| crystal | symmetry | system | method | volume [A^3/atom] | experiment |
|---|---|---|---|---|---|
| Mn3IrH | No. 166 | - | DFT (r2SCAN) | 11.5 | - |
| YFe3Ir2 | P6/mmm | - | DFT-PBE | 15.9 | - |
| MnTi2S6 | No. 164 | - | r2SCAN+rVV10 | 18.9 | - |
| CsPbSn | No. 5 | - | DFT (r2SCAN) | 47.4 | - |
| Zn2BeO3 | No. 36 | - | DFT-PBE | 10.2 | - |
| BaSnF6 | No. 148 | - | r2SCAN+rVV10 | 14.2 | - |
| YPt2Ge2 | No. 129 | - | DFT (r2SCAN) | 18.4 | - |
| CaAuF5 | No. 2 | - | DFT (r2SCAN) | 17.0 | - |
| ThOF2 | No. 6 | - | DFT (r2SCAN) | 15.5 | - |
| Co2I3Cl | C2 | - | r2SCAN+rVV10 | 32.7 | - |
| Sc5Mg2Rh2Cd3 | No. 216 | no spin | DFT (r2SCAN) | 21.3 | - |
| TlTcO4 | No. 141 | - | DFT (r2SCAN) | 20.4 | - |
| Na2BaPb | No. 225 | - | r2SCAN+rVV10 | 31.0 | - |
| LiLaCdAs2 | No. 156 | - | DFT (r2SCAN) | 24.2 | - |
| TlCrS2 | No. 160 | - | DFT (r2SCAN) | 20.1 | volume 19.80 Å³/atom (diffraction) |
| SrHgSn | P3m1 | - | DFT (r2SCAN) | 30.8 | - |
| CsSrCl3 | No. 62 | - | DFT (r2SCAN) | 35.6 | - |
| Mg2TiH6 | No. 71 | - | DFT (r2SCAN) | 8.1 | - |
| Mo3B | P6322 | - | DFT (r2SCAN) | 13.8 | - |
| TlInP2Se6 | No. 148 | - | r2SCAN+rVV10 | 27.9 | TlInP2Se6 (P-1): volume 26.06 Å³/atom (175 K, diffraction) |
| FeO2 | No. 82 | - | r2SCAN+U | 17.1 | FeO2 (P1): volume 14.21 Å³/atom (diffraction) |
| BiHgO2Br | No. 15 | - | r2SCAN+D4 | 20.9 | - |
| Tl2Hg3S4 | C2/c | - | HSE06+D3 | 24.6 | volume 25.07 Å³/atom (293 K, diffraction) |
| FeHPO4 | No. 4 | - | r2SCAN+U | 10.6 | - |